Calculated properties

Calculations on a two-dimensional (2D) nanosheet of carbon (uniaxially strained by +3% along a shortest lattice vector) with GGA-PBE (remark: without LO-TO splitting) yield a highest-frequency Γ mode without LO–TO splitting of 1520 cm-1.

Calculations on CrMoN2 (chromium molybdenum nitride) (space group P-3m1) with GGA-PBEsol (remark: without LO-TO splitting) yield a highest-frequency Γ mode without LO–TO splitting of 650 cm-1.

With GGA-PBE, we obtain for the Ni-In compound Ni2In3 (space group P-3m1) (remark: without LO-TO splitting) a highest-frequency Γ mode without LO–TO splitting of 196 cm-1.

Calculations on wurtzite zinc telluride (space group P6_3mc) with GGA-PBEsol (remark: without LO-TO splitting) yield a highest-frequency Γ mode without LO–TO splitting of 187 cm-1. Experimentally, ZnTe (F-43m) has a highest zone-centre phonon of 176.8 cm⁻¹ (inelastic neutron scattering at room temperature).

Calculations on CaTiO2S (space group P3m1) with GGA-PBE (remark: without LO-TO splitting) yield a highest-frequency Γ mode without LO–TO splitting of 623 cm-1.

With MACE-MPA-0 (machine-learned potential), we obtain for CuZn6O7 (copper zinc oxide) (space group Imm2) (remark: without LO-TO splitting) a highest-frequency Γ mode without LO–TO splitting of 500 cm-1.

With GGA-PBEsol, we obtain for MgZn2O3 (magnesium zinc oxide) (space group I-4m2) (remark: without LO-TO splitting) a highest-frequency Γ mode without LO–TO splitting of 576 cm-1.

With PET-MAD-S 1.6 (machine-learned potential), we obtain for YCd2Ge2 (yttrium cadmium germanide) (space group P-3m1) (remark: without LO-TO splitting) a highest-frequency Γ mode without LO–TO splitting of 188 cm-1.